* FeNiO<sub>2</sub> (space group P2/m): GGA-PBE density 6.325 g/cm3, average nearest-neighbour interatomic distance 2.090 angstrom, lattice parameter a 3.140 angstrom, lattice parameter b 2.931 angstrom, cell length c 4.180 angstrom, lattice angle β of the conventional cell 91.03 deg
* VWSi4 (space group Amm2): GGA-PBE total magnetic moment per atom 0.1 μ_B/atom
* Li<sub>2</sub>ScTa (space group Pmm2), +0.75% [100] uniaxial strain: GGA-PBEsol V/N 19 Å^3/atom
* MgCdO<sub>2</sub> (space group R-3m): GGA-PBEsol theoretical lowest direct bandgap 1.810 eV
* 3R-moly disulfide (space group R3m), -0.75% biaxial strain parallel to (0001): GFN1-xTB (tight binding) (remark: doubtful: it relaxed to a cell whose proportions differ from the given one's by over 8%) theoretical lowest direct bandgap 1.467 eV
* Ga2Al2PAs3 (space group Cm), +2% uniaxial strain along [100]: r²SCAN harmonic average of the effective mass of holes over crystal directions 0.214 m_e, strain energy per atom 3.752 meV per atom, longitudinal stress in uniaxial tension (+) or compression (−) 2.799 GPa
* MgMn4O5 (space group P3m1): r²SCAN total magnetic moment per atom 0.0 μ_B/atom
* Pb<sub>5</sub>C<sub>3</sub>Ge<sub>2</sub> (space group Imm2): PET-OMat-S (machine-learned potential) lowest zone-center optical phonon frequency (negative if imaginary) 23.21 cm-1
* NaZnP (space group P4/nmm): PBE+D3 theoretical lowest direct bandgap 0.989 eV
* PbSrTi2O6 (space group P4/mmm), on the lattice of PbCaTi2O6: GGA-PBEsol theoretical band gap 1.5 eV [experimental value: Pb0.5Sr0.5TiO3 (alloy): optical gap = 3.55 eV (film)]
* Hf<sub>2</sub>TiN<sub>3</sub> (space group Immm), +0.8% biaxial strain parallel to (001): GGA-PBE distance from hafnium to the furthest atom in its first coordination sphere 2.255 angstrom, strain along the (001) plane normal -0.547 %
* Be<sub>2</sub>Zn<sub>3</sub>SeTe<sub>4</sub> (space group Imm2): PET-MAD-S 1.6 (machine-learned potential) V/N 25 Å^3/atom
* Cd<sub>3</sub>HgS<sub>4</sub> (space group P-43m): GGA-PBE theoretical lowest direct bandgap 0.716 eV
* kagome LuMn<sub>6</sub>Sn<sub>6</sub> (space group P6/mmm): GGA-PBE N(E) within ~0.4 eV of E<sub>F</sub> 0.571 states/eV per atom, DOS spin polarization near E<sub>F</sub> -17.12 %, largest local magnetic moment (spin contribution) 2.330 Bohr magnetons [experimental value: ordered moment = 2.14 μB (for Mn, 2 K, neutron diffraction)]
* Sc4SeS5, sheet: PBEsol0 (remark: doubtful) E<sub>vac</sub> − E<sub>CBM</sub> 4.8 eV
* YSeH (space group P-6m2), -1.2% uniaxial strain along [11-20]: LDA lowest zone-center optical phonon frequency (negative if imaginary) 196.7 cm-1
* Sc2Ge2Te5 (space group P-3m1), +2% biaxial strain in the (0001) plane: rev-vdW-DF2 lattice parameter a 4.253 angstrom, cell length c 16.82 angstrom, density 5.505 g/cm3, average nearest-neighbour interatomic distance 2.936 angstrom, shortest Te–neighbor distance in the first coordination shell 2.858 angstrom, distance from tellurium to the furthest atom in its first coordination sphere 3.087 angstrom
* In<sub>3</sub>GaSe<sub>4</sub> (space group P3m1), +2% biaxial strain in (10-10), no Poisson relaxation: HSE06@PBE theoretical lowest direct bandgap 0.819 eV
* NbW<sub>3</sub>Se<sub>4</sub>Te<sub>4</sub> (space group Pm), strained +3% in shear between [010] and [100]: PBE+D3(BJ) (remark: doubtful) N(E) within ~0.4 eV of E<sub>F</sub> 0.316 states/eV per atom
* HfZr<sub>2</sub>TiO<sub>8</sub> (space group Pm), +2.4% [100] uniaxial strain: GGA-PBEsol V/N 20 Å^3/atom
* AlB<sub>12</sub>C<sub>2</sub> (space group R-3m): r²SCAN (remark: doubtful: it includes the strain energy of another functional's geometry) ΔH<sub>f</sub> -0.1 eV atom⁻¹
* MnSbSe<sub>2</sub>I (space group C2/m), +3% biaxial strain parallel to (001): MACE-MPA-0 (machine-learned potential) V/N 29 Å^3/atom [experimental value: unstrained MnSbSe2I (C2/m): volume = 27.15 Å³/atom (153 K, diffraction)]
* Ti<sub>4</sub>AlSi<sub>3</sub> (space group Pm), -2.4% biaxial strain in (010), no Poisson relaxation: r²SCAN N(E) within ~0.2 eV of E<sub>F</sub> 0.485 states/eV per atom, strain energy per atom 20.05 meV per atom, mean in-plane stress σ<sub>∥</sub> (positive = tensile) -8.849 GPa
* Ag<sub>4</sub>PdCuSn<sub>2</sub> (space group Pm), -0.75% biaxial strain parallel to (001): PET-OMat-S (machine-learned potential) V/N 18 Å^3/atom